First-principles data

When Ag2InGaTe4 (I-4, #82) is calculated with GGA-PBEsol, the E_form is -0.2 eV/atom.

When TaW2N3 (P-62m, #189) is calculated with GGA-PBEsol, the V/N is 10 Å^3/atom.

We ran r²SCAN on hexagonal WN (P-6m2, #187) and found that its V/N is 10 Å^3/atom. Measurements on WN (P-6m2) find a volume of 10.23 Å³/atom (diffraction).

We ran PET-OMAD-S (machine-learned potential) on BaAlGa (P-6m2) and found that its E_form is -0.3 eV/atom.

We ran GGA-PBEsol on bcc V ((001)-plane biaxial strain: -0.5%) and found that its bulk resistivity × MFP, basal plane is 3.350 10⁻¹⁶ Ω m², its (ρλ)_c is 3.376 10⁻¹⁶ Ω m², its strain energy per atom is 0.430 meV/atom and its avg. in-plane stress (+ = tension) is -1.273 GPa.

We ran PBEsol0 on RbICl2 (R-3m, #166) and found that its calculated smallest direct gap is 4.119 eV.

We ran GGA-PBEsol on KYO2 (R-3m, #166) and found that its lowest zone-centre optic mode frequency (negative when imaginary) is 106.8 cm^-1, its average lattice thermal conductivity at 300 K is 8.290 W/m·K, its κ_ph(300 K) perpendicular to the c axis is 10.33 W/m·K, its c-axis lattice thermal conductivity at 300 K is 4.213 W/m·K and its κ_l,avg (300 K, no isotope scattering) is 8.352 W/m·K.

We ran GGA-PBEsol on AlCu (P4/mmm) (remark: doubtful: the cell and its end members may not have kept one structure) and found that its mixing energy relative to Cu and Al in the Fm-3m structure is -160.0 meV/atom.